Computed values

With AM05, we obtain for GaInTi₄ in C2/m, monoclinic a N(E) within ~0.2 eV of E_F of 0.872 states/eV per atom.
Calculations on As₃Bi₂Ga₃In₂ in R3m, rhombohedral with TPSS yield a N(E) within ~0.2 eV of E_F of 0.119 states/eV per atom.
With DFT-PBEsol, we obtain for PRhTa in P6̄2m, hexagonal a N(E) within ~0.2 eV of E_F of 0.538 states/eV per atom, a Voigt–Reuss–Hill shear modulus of 115.2 GPa, a Young's modulus (Voigt–Reuss–Hill average) of 300.7 GPa, a C11 of 412.7 GPa, a C12 of 196.0 GPa and a C13 of 183.4 GPa.
Calculations on Ca2Co2BSi in Immm (-1% biaxial strain in the (100) plane) with DFT-PBEsol yield a N(E) within ~0.2 eV of E_F of 0.497 states/eV per atom, an energy difference ΔE with respect to the unstrained lattice of 1.362 meV/atom and a ⟨σ_∥⟩ (tension positive) of -1.382 GPa.
Calculations on CHf₂Mo₂N₂ in Imm2, orthorhombic (on the lattice of Hf2Nb2CN2) with HISS yield a N(E) within ~0.2 eV of E_F of 0.325 states/eV per atom.
Calculations on Au4AgIn in C2/m with optB86b-vdW yield a N(E) within ~0.2 eV of E_F of 0.316 states/eV per atom.
With DFT (r2SCAN), we obtain for BaCaMg in I4mm, tetragonal (on the lattice of BaCaZn) a N(E) within ~0.2 eV of E_F of 1.059 states/eV per atom, an average v_F of 3.368 10⁵ m/s, a direction-averaged ω_p of 3.399 eV, a free-carrier plasma energy in the ab plane of 3.453 eV, a bare c-axis plasma frequency ω_p,c of 3.289 eV and a ⟨ρλ⟩ (orientational average) of 18.14 10⁻¹⁶ Ω m².
With HSEsol, we obtain for Ti2ZnGa in P4/mmm a N(E) within ~0.2 eV of E_F of 0.609 states/eV per atom, an average v_F of 3.466 10⁵ m/s, a Voigt–Reuss–Hill shear modulus of 55.40 GPa, a Young's modulus (Voigt–Reuss–Hill average) of 145.8 GPa, a C11 of 205.5 GPa and a C12 of 76.28 GPa.
With r²SCAN-L, we obtain for Ag₄CaZn in F4̄3m, cubic a N(E) within ~0.2 eV of E_F of 0.485 states/eV per atom.
With DFT-PBEsol, we obtain for Ag₄Zn in Immm, orthorhombic a N(E) within ~0.2 eV of E_F of 0.288 states/eV per atom, a Voigt–Reuss–Hill shear modulus of 26.41 GPa, a Young's modulus (Voigt–Reuss–Hill average) of 73.68 GPa, a Poisson's ratio ν_H in the Hill approximation of 0.395, a longitudinal wave velocity of the polycrystalline aggregate of 3.859 km s⁻¹ and an isotropic aggregate V_S of 1.607 km s⁻¹.
With hybrid DFT (HSE06), we obtain for Rh₂TaZn in I4/mmm, tetragonal a N(E) within ~0.2 eV of E_F of 0.241 states/eV per atom, an average v_F of 7.931 10⁵ m/s, a Voigt–Reuss–Hill shear modulus of 98.34 GPa, a Young's modulus (Voigt–Reuss–Hill average) of 259.6 GPa, a C11 of 315.0 GPa and a C12 of 187.2 GPa.
Calculations on CY₂ electride in R3̄m, rhombohedral with DFT (LDA) yield a N(E) within ~0.2 eV of E_F of 0.919 states/eV per atom and an average v_F of 2.277 10⁵ m/s.
Calculations on PtWZr₆ in I4/mmm, tetragonal (at 3 GPa) with DFT-PBEsol yield a N(E) within ~0.2 eV of E_F of 1.053 states/eV per atom.
Calculations on FeRh3Al2 in P4/mmm (+1.5% uniaxial strain along [100]) with DFT-PBEsol yield a N(E) within ~0.2 eV of E_F of 0.534 states/eV per atom, a spin polarisation of the electronic states near the Fermi level of -63.71 %, a highest spin magnetic moment among all atomic sites of 3.176 Bohr magnetons, an energy difference ΔE with respect to the unstrained lattice of 1.724 meV/atom and a longitudinal stress in uniaxial tension (+) or compression (−) of 2.532 GPa.
Calculations on InZnZr₂ in P4/mmm, tetragonal with BLYP yield a N(E) within ~0.2 eV of E_F of 0.982 states/eV per atom and an average v_F of 2.586 10⁵ m/s.
With hybrid DFT (HSE06), we obtain for AgAuBaMg in R3m, rhombohedral a N(E) within ~0.2 eV of E_F of 0.443 states/eV per atom and an average v_F of 7.065 10⁵ m/s.
With mBEEF, we obtain for Heusler AlCo₂Ta a N(E) within ~0.2 eV of E_F of 0.205 states/eV per atom, an average v_F of 4.963 10⁵ m/s, a spin polarisation of the electronic states near the Fermi level of 100 % and a highest spin magnetic moment among all atomic sites of 1.149 Bohr magnetons. In experiments on it, the ordered moment is 0.75 μB (for Co).
With DFT-PBEsol, we obtain for AuLaP₂Zn in P3m1, trigonal a N(E) within ~0.2 eV of E_F of 0.061 states/eV per atom.
Calculations on T′-phase CuLa₂O₄ (-2% biaxial strain in the (001) plane) with hybrid DFT (HSE06) yield a N(E) within ~0.2 eV of E_F of 0.080 states/eV per atom.
With hybrid DFT (HSE06), we obtain for BaPtBiO6 in P312 (-1% uniaxial strain along [11-20]) (remark: doubtful: the cells may differ in a second way, such as a distortion that only some of them made, so their differences needn't come from the stated change) a N(E) within ~0.2 eV of E_F of 0.269 states/eV per atom, an energy difference ΔE with respect to the unstrained lattice of -9.255 meV/atom and a longitudinal stress in uniaxial tension (+) or compression (−) of 0.282 GPa.
Calculations on CuHfIr₂ in I4/mmm, tetragonal with DFT (LDA) yield a N(E) within ~0.2 eV of E_F of 0.709 states/eV per atom and an average v_F of 4.099 10⁵ m/s.
With DFT (LDA), we obtain for B₂Rh₃Sc in P6/mmm, hexagonal a N(E) within ~0.2 eV of E_F of 0.454 states/eV per atom.
Calculations on Ga₂Ni₄ScZr in P6̄m2, hexagonal (on the lattice of LaZrNi4Ga2) with DFT (r2SCAN) yield a N(E) within ~0.2 eV of E_F of 0.664 states/eV per atom.
With optB88-vdW, we obtain for La2CuC in Immm a N(E) within ~0.2 eV of E_F of 0.863 states/eV per atom and an average v_F of 3.002 10⁵ m/s.